{"formula": "Hf3Fe4In", "sg": "C2/m", "xc": "HSE06", "volume [Å^3/atom]": 15.0}
{"formula": "monoclinic ordered Ag2Te1.5Se0.5S", "sg": "#8", "xc": "PBEsol", "volume [Å^3/atom]": 25.0}
{"formula": "monoclinic In8Al2As8BiSb", "sg": "#6", "xc": "PET-MAD-S 1.6+D3(BJ) (machine-learned potential)", "volume [Å^3/atom]": 28.4}
{"formula": "Mg6AgAl", "sg": "Fmmm", "xc": "PET-OMat-S (machine-learned potential)", "volume [Å^3/atom]": 20.9}
{"formula": "Sr2ZnAsSb", "sg": "Cmc21", "xc": "PET-OMat-S+D3(BJ) (machine-learned potential)", "volume [Å^3/atom]": 29.1}
{"formula": "tetragonal SrAu2AlSn", "sg": "#129", "xc": "SOGGA11", "volume [Å^3/atom]": 23.8}
{"formula": "tetragonal Cr2B", "xc": "SevenNet-l3i5 (machine-learned potential)", "volume [Å^3/atom]": 9.4, "measured": "volume 9.67 Å³/atom (diffraction)"}
{"formula": "monoclinic ordered Ga0.4Al0.6P0.2Sb0.4As0.4", "sg": "#5", "xc": "HSE06", "volume [Å^3/atom]": 24.6}
{"formula": "cubic HfFePtAl", "sg": "#216", "xc": "r²SCAN", "volume [Å^3/atom]": 15.2}
{"formula": "rhombohedral ordered Hg0.4Zn0.6Se0.8Te0.2", "sg": "#160", "xc": "MACE-MPA-0+D3(BJ) (machine-learned potential)", "volume [Å^3/atom]": 26.5}
{"formula": "rhombohedral Cu6Al", "sg": "#166", "xc": "EAM (force field)", "volume [Å^3/atom]": 12.2}
{"formula": "orthorhombic ordered Sn1.5Si1.5N4", "sg": "#44", "xc": "HSE06", "volume [Å^3/atom]": 10.6}
{"formula": "TiNbAl6", "sg": "C2/m", "xc": "r²SCAN", "volume [Å^3/atom]": 15.7}
{"formula": "orthorhombic NaCNS", "sg": "#62", "xc": "r²SCAN", "volume [Å^3/atom]": 18.8, "measured": "volume 19.36 Å³/atom (diffraction)"}
{"formula": "tetragonal Mg4Zr5", "sg": "#139", "xc": "PBEsol", "volume [Å^3/atom]": 21.7}
{"formula": "tetragonal ZrTiAg", "sg": "#129", "xc": "r²SCAN+D3(BJ)-ATM", "volume [Å^3/atom]": 18.9}
{"formula": "Ir4Al2InSn3", "sg": "Pm", "xc": "PET-OMat-S (machine-learned potential)", "volume [Å^3/atom]": 18.7}
{"formula": "orthorhombic K2PtSb2", "sg": "#63", "xc": "HSE06", "volume [Å^3/atom]": 33.6}
{"formula": "In5NAsP2Sb", "sg": "Pm", "xc": "PBEsol", "volume [Å^3/atom]": 25.4}
{"formula": "Ba3Au3Ag2", "sg": "Cmcm", "xc": "MACE-MPA-0 (machine-learned potential)", "volume [Å^3/atom]": 31.6}
{"formula": "tetragonal Mg2Pd", "sg": "#140", "xc": "PET-OMat-S (machine-learned potential)", "volume [Å^3/atom]": 19.3}
{"formula": "corundum-type Ga2O3", "xc": "PBEsol", "volume [Å^3/atom]": 9.7, "measured": "Ga2O3 (C2/m): volume 10.44 Å³/atom (273 K, diffraction)"}
{"formula": "hexagonal Zr3Ir2AuAl3", "sg": "#189", "xc": "r²SCAN", "volume [Å^3/atom]": 17.7}
{"formula": "orthorhombic InPd4Sb3", "sg": "#44", "xc": "HSE06", "volume [Å^3/atom]": 20.2}
{"formula": "tetragonal Bi2OS2", "sg": "#129", "xc": "rev-vdW-DF2", "volume [Å^3/atom]": 22.0}
{"formula": "tetragonal ScRh2Sn", "sg": "#123", "xc": "HSE06", "volume [Å^3/atom]": 16.4}
{"formula": "Ba6Sn3Al2In", "sg": "Cm", "xc": "PET-OMat-S (machine-learned potential)", "volume [Å^3/atom]": 44.7}
{"formula": "monoclinic Cu4Mg2TiSnS2Te6", "sg": "#8", "xc": "PBEsol", "volume [Å^3/atom]": 26.1}
{"formula": "hexagonal Ta3Te4", "sg": "#176", "xc": "PBEsol", "volume [Å^3/atom]": 25.1}
{"formula": "Nb3MoCN2", "sg": "Immm", "xc": "PET-MAD-S 1.6 (machine-learned potential)", "volume [Å^3/atom]": 11.8}
{"formula": "trigonal SnAg2InBi", "sg": "#156", "xc": "r²SCAN+D3(BJ)-ATM", "volume [Å^3/atom]": 25.1}
{"formula": "tetragonal Hf2TaAu", "sg": "#123", "xc": "PET-MAD-S 1.6 (machine-learned potential)", "remark": "doubtful: it relaxed to a cell whose proportions differ from the given one's by over 8%", "volume [Å^3/atom]": 19.5}